Computed values

Task: estimate the GGA-PBE result for Hf3La2O9Sr in No. 164 (lattice parameters set to SrLa2Ti3O9 values).
Answer: density of states within about 0.4 eV of the Fermi level 0.351 states/eV per atom

Task: estimate the DFT-LDA result for monoclinic O2Zr in No. 14.
Answer: volume 11.4 Å³/atom
As measured, O2Zr (P21/c) has a volume of 11.74 Å³/atom (diffraction).

Q: What does optB88-vdW give for Li2BeSiO4 in Pc (+0.75% uniaxial strain along [010])?
A: The volume is 9.1 Å³/atom.
In the lab, unstrained Li2BeSiO4 (Pc) shows a volume of 8.88 Å³/atom (diffraction).

Q: What does GGA-PBE give for CdSiNSb in P3m1 (at 0.5 GPa)?
A: The volume is 21.6 Å³/atom.

Q: What does BLYP give for O5P2 in No. 43 (remark: doubtful)?
A: The hole mass (harmonic mean over directions) is 6.155 m_e.

Task: estimate the MS2 result for GaN2Sc in No. 160 (remark: doubtful: the cell isn't fully relaxed).
Answer: volume 13.0 Å³/atom

Q: What does PBE+D3(BJ) give for In4SSe3 in No. 156?
A: The mean distance to the nearest neighbour is 2.623 Å, the lattice constant a is 3.979 Å, the lattice constant c is 16.66 Å and the mean distance from the In site to its 4 nearest neighbours is 2.662 Å.

Q: What does r2SCAN meta-GGA give for B8MoW3 in No. 156 (remark: doubtful: it includes the strain energy of another functional's geometry)?
A: The formation energy is -0.36 eV/atom.

Task: estimate the GGA-PBEsol result for O4PtRu in No. 65.
Answer: density 9.419 g/cm³, mean distance to the nearest neighbour 1.953 Å, lattice constant a 6.361 Å, lattice constant b 6.367 Å, lattice constant c 3.136 Å and mean distance from the Ru site to its 6 nearest neighbours 1.958 Å

Q: What does GGA-PBE give for O4TaW in No. 65 (-1% biaxial strain parallel to (001))?
A: The longest distance from Ta to its first shell of neighbours is 2.068 Å and the strain normal to the (001) plane is 0.837 %.

Task: estimate the r2SCAN meta-GGA result for BaN8Si6 in No. 44.
Answer: hole mass (harmonic mean over directions) 1.688 m_e

Task: estimate the GGA-PBE result for HfSi2V in No. 47.
Answer: volume 15.3 Å³/atom